Computed values

Calculations on Au in I4/mmm, No. 139 with SevenNet-l3i5 (machine-learned potential) yield a volume per atom of 18 A^3/atom. In experiments on Au (Fm-3m), the volume is 16.96 Å³/atom (diffraction).
Calculations on nickeline (NiAs) in P63/mmc (at 10 GPa) with DFT (PBEsol) yield a volume per atom of 13 A^3/atom. Experimentally, NiAs (P63/mmc) at ambient pressure has a volume of 14.07 Å³/atom (diffraction).
Calculations on MnTe in P63/mmc with PET-OMat-S (machine-learned potential) (remark: doubtful: it relaxed to a cell whose proportions differ from the given one's by over 8%) yield a volume per atom of 23 A^3/atom. Experimentally, MnTe (Fm-3m) has a volume of 26.73 Å³/atom (diffraction).
With DFT (PBEsol), we obtain for PtPd2Ni5Si8 in Pm, No. 6 (-1.5% (100) biaxial strain) a volume per atom of 13 A^3/atom.